Benchmark for C14H19NO5 (P1)

### Volume
| source | value | notes |
|---|---|---|
| r2SCAN+rVV10 | 8.75 Å³/atom | calculated |
| measured | 9.53 Å³/atom | 296 K, diffraction |